Computed values

Within PBE, HfZr3O8 in Pmm2, No. 25 (+2.4% biaxial strain in the (100) plane) is found to have a hole mass (harmonic mean over directions) of 1.286 m_e.
Within GLLB-SC, CdTeMoO6 in P-42_1m, No. 113 (-4.5% biaxial strain in the (001) plane, other dimensions held) is found to have a mean electron mass of 1.40 electron masses.
Within PBEsol, Pb3SnS4 in P4/mmm, No. 123 is found to have a lattice constant a of 4.143 Å, a lattice constant c of 11.76 Å and a density of 7.145 g/cm³.
TaNbO5 in P2/m, No. 10 (-0.5% biaxial strain in the (100) plane) was studied in PBEsol, where its energy relative to the unstrained cell equals 0.426 meV/atom and its mean in-plane stress, positive in tension equals -0.394 GPa.
Within AM05, Be2TaScGe2 in P-3m1, No. 164 (at 4 GPa) is found to have a volume of 13.6 Å³ per atom.
Within revTPSS, tetragonal tungsten trioxide in P4/ncc, No. 130 is found to have a volume of 13.9 Å³ per atom. In experiments on it, the volume is 13.74 Å³/atom (diffraction).
Ge2SbGaTe5 in P3m1, No. 156 (-1.5% biaxial strain in the (0001) plane) was studied in rev-vdW-DF2, where its lattice constant a equals 4.129 Å, its lattice constant c equals 16.99 Å, its density equals 6.450 g/cm³, its mean distance to the nearest neighbour equals 2.909 Å, its shortest distance from Te to its first shell of neighbours equals 2.764 Å and its longest distance from Te to its first shell of neighbours equals 3.171 Å.
WMoC in Pna2_1, No. 33 was studied in r2SCAN, where its energy of formation equals -0.11 eV per atom.
TiBO3 (titanium borate) in R-3c, No. 167 (on the lattice of LuBO3) was studied in RPBE+U, where its density of states within about 0.2 eV of the Fermi level equals 0.736 states/eV per atom, its spin polarisation near the Fermi level equals 100 % and its largest spin moment on one atom equals 0.969 μB.
Within SCAN, rutile hafnium oxide is found to have a volume of 12.3 Å³ per atom. Experimentally, HfO2 (P21/c) has a volume of 11.53 Å³/atom (diffraction).
Within PBE, In2NAs in Pmn2_1, No. 31 (+3.6% biaxial strain in the (001) plane, other dimensions held) is found to have a mean in-plane stress, positive in tension of 5.063 GPa.
Within WC, PdNiGeSi in Pmm2, No. 25 is found to have a calculated band gap of 0.00 eV.